Computed values

- SrIr2Sb2 [I4/mmm]: DFT (r2SCAN) D_calc 10.08 g cm⁻³, cohesive energy per atom 4.72 eV atom⁻¹, N(E_F) 0.40 per eV per atom
- ZrVO7P [No. 146]: r²SCAN+U net spin moment 0.0 μ_B/atom
- NbMn2La3O9 [No. 164]: r²SCAN+U ΔH_f -3.0 eV atom⁻¹
- BiBO3 [No. 5]: r²SCAN+rVV10 net spin moment 0.0 μ_B/atom
- CaAl2O(BO3)2 [R-3c]: DD-r²SCANH DD-r²SCANH E_g(min. direct) − E_g(fundamental) 0.00 eV
- NaK2OF [No. 129]: hybrid DFT (HSE06) calculated E_g (direct) 3.44 eV
- GdRu5Si3B [P4/nmm]: DFT (r2SCAN) net spin moment 0.6 μ_B/atom
- ZnMg2P2 [No. 156]: hybrid DFT (HSE06) calculated E_g (direct) 2.24 eV
- NaCl-type PrAs: DFT (PBE) D_calc 6.35 g cm⁻³, decomposition energy ΔE_d (compound minus competing phases) -323 meV atom⁻¹, N(E_F) 0.112 per eV per atom; vs measured: density 6.606 g/cm³ (NaCl type)
- NH4PI4 [P-1]: r²SCAN+D4 volume 26 Å3/atom
- K2AuAs [Cmcm]: DFT (r2SCAN) volume 30 Å3/atom
- AgRb2P [No. 63]: hybrid DFT (HSE06) calculated E_g (direct) 1.81 eV, D_calc 4.03 g cm⁻³, decomposition energy ΔE_d (compound minus competing phases) -33 meV atom⁻¹
- WSe2 [No. 194]: hybrid DFT (HSE06) calculated E_g (direct) 1.96 eV; vs measured: WSe2 (2H, P63/mmc): smallest direct gap 1.73 eV
- K3Ti3I14 [P-1]: r²SCAN+rVV10 (remark: the magnetic order is undecided) net spin moment 0.1 μ_B/atom
- WF3 [Pm-3m], transition: Néel: r²SCAN+U+rVV10 fit to orders, mean field molecular-field Néel point (fit to ordered spin states) 445 K
- AuUO4 [P21/c]: DFT (r2SCAN) shear modulus 32 GPa, tensile modulus 87 GPa
- RbVN2 [I-42d]: hybrid DFT (HSE06) calculated E_g (direct) 1.47 eV
- Sc3MnC4 [Immm]: DFT (r2SCAN) bulk modulus 167 GPa
- PdK2Cl4 [No. 123]: hybrid DFT (HSE06) calculated band gap E_g 3.1 eV; vs measured: optical gap 1.83 eV (single crystal, 8 K, optical absorption)
- NbCrLi2O4 [No. 194]: DFT (r2SCAN) net spin moment 0.0 μ_B/atom
- V2F7 [No. 15]: r²SCAN+U maximum on-site magnetic moment 1.52 μB, magnetization 0.00 T, energy by which FM order is favored over the best competing order -1 meV per magnetic atom
- CsAgCl2 [C2/c]: DD-r²SCANH with spin-orbit coupling calculated band gap E_g 5.8 eV; vs measured: CsAgCl2 (Cmcm): optical gap 4.38 eV (powder, indirect, microcrystals grown with NaCl additive (Na/Ag = 0.5), Tauc plot)
- AuTlS [No. 51]: r²SCAN+rVV10 D_calc 9.29 g cm⁻³, cohesive energy per atom 3.37 eV atom⁻¹
- GdLiCl4 [No. 88]: hybrid DFT (HSE06) calculated band gap E_g 5.8 eV
- CsSrCl3 [R-3c]: r²SCAN+rVV10 net spin moment 0.0 μ_B/atom
- Mo2BrF5 [No. 109]: r²SCAN+U maximal altermagnetic spin-splitting energy 0.36 eV, mean altermagnetic band splitting 0.072 eV, E(lowest non-altermagnetic order) − E(lowest altermagnetic order) 6.8 meV per magnetic atom
- CaNa2SbH [No. 123]: hybrid DFT (HSE06) net spin moment 0.0 μ_B/atom
- FeCoCa2O6 [No. 2]: hybrid DFT (HSE06) ΔH_f -1.9 eV atom⁻¹
- Co2TeO6 [C2/m]: r²SCAN+U+rVV10 D_calc 6.04 g cm⁻³
- NbKSe2 [No. 187]: hybrid DFT (HSE06) calculated band gap E_g 1.2 eV
- VSnMg2O6 [No. 1]: r²SCAN+U (remark: the magnetic order is undecided) net spin moment 0.1 μ_B/atom
- ZrMg2Br6 [No. 11]: hybrid DFT (HSE06) calculated E_g (direct) 0.92 eV